First-principles data

Formula	Symmetry	Theory	Remark	Formation energy [eV per atom]	experiment
Al3 Pt1 Zr2	P3m1, No. 156	r2SCAN-L	-	-0.27	-
Ba2 Cl2 Mn1 O2	I4/mmm, No. 139	r2SCAN+rVV10	not the ground state	-2.73	-
Cl6 Li1 Na2 Rh1	R3, No. 146	vdW-DF	-	-1.60	-
Ti4 Zn1	I4/mmm, No. 139	AM05	-	-0.10	-
MgNbZn2	Fm-3m	TPSS	-	0.12	-
γ-gallium monoselenide	R3m, No. 160	SOGGA	doubtful: it includes the strain energy of another functional's geometry	-0.53	GaSe (phase not stated): formation enthalpy = -145 kJ/mol, or -0.7514 eV/atom (single crystal, 298.15 K, combustion and synthesis calorimetry)
YPdGa6	P4/mmm	HSE	doubtful: it includes the strain energy of another functional's geometry	-0.51	-
Ca1 Ga2 Mg2 N4	Cm, No. 8	RPA@r2SCAN	-	-0.79	-
Cl2 K5 N1	R-3m, No. 166	r²SCAN	-	-0.87	-
AgSiP	R3m	RPA@r2SCAN	-	-0.04	-
Mo3 Ta1 Ti2	P3m1, No. 156	r²SCAN	-	-0.11	-
Cs1 Rb3 S2	P-4m2, No. 115	r2SCAN+D3(BJ)	-	-1.28	-
B1 Ga1 Li2 O4	I-4, No. 82	r²SCAN	-	-2.36	-
MgHf4InC2	P-6m2	LDA	doubtful: it includes the strain energy of another functional's geometry	-0.63	-
C15 TaV2	Fd-3m	TPSS	-	-0.11	-
Ag2 Cu2 Ti1 Zr3	I4mm, No. 107	PET-OMat-S (machine-learned potential)	-	-0.10	-
Al3 Ga1 P3 Sb1	Amm2, No. 38	r²SCAN	-	-0.53	-
Mo5 Nb2 Ta1	I4/mmm, No. 139	HSE	doubtful: it includes the strain energy of another functional's geometry	-0.14	-
Nb1 Si4 W1	P4/nmm, No. 129	r²SCAN	-	-0.37	-
C1 Ge3	R3m, No. 160	PET-OMat-S (machine-learned potential)	-	0.55	-
B1 Ga2 In1 N4	Pm, No. 6	GGA-PBEsol	-	-0.28	-
Pd2AlGaTe8	P-1	SG4	-	-0.30	-
Br3 I1 O2 V2	P1, No. 1	r²SCAN	doubtful: it includes the strain energy of another functional's geometry	-1.65	-
silicon(IV) selenide	I-42d, No. 122	PET-OMAD-S+D3(BJ) (machine-learned potential)	doubtful: it relaxed to a cell whose proportions differ from the given one's by over 8%	-0.38	SiSe2 (Ibam): formation enthalpy = -0.61 eV/atom (298 K, thermochemical tables)
Cs2AuCl	Fm-3m	LDA	-	-1.17	-
Ca1 Cs2 I6 Sr1	Fm-3m, No. 225	GGA-PBEsol	-	-1.79	-
C3 In1 Lu1 N6	R3, No. 146	GGA-PBEsol	-	-0.34	-
Ag1 Hf1 Ir1 Sc1	F-43m, No. 216	HSE	-	-0.63	-
Fe6 Ge1 Ni3 Si2	Imm2, No. 44	PET-OMat-S (machine-learned potential)	-	-0.25	-
Hg5 Se4 Te2 Zn1	P3m1, No. 156	PBEsol+D3	-	-0.17	-
Cd1 Cu2 S1 Si1 Te3	Cm, No. 8	HSE	-	-0.37	-
Br8 Hf1 Zr1	P2, No. 3	r2SCAN+D3(BJ)-ATM	-	-1.81	-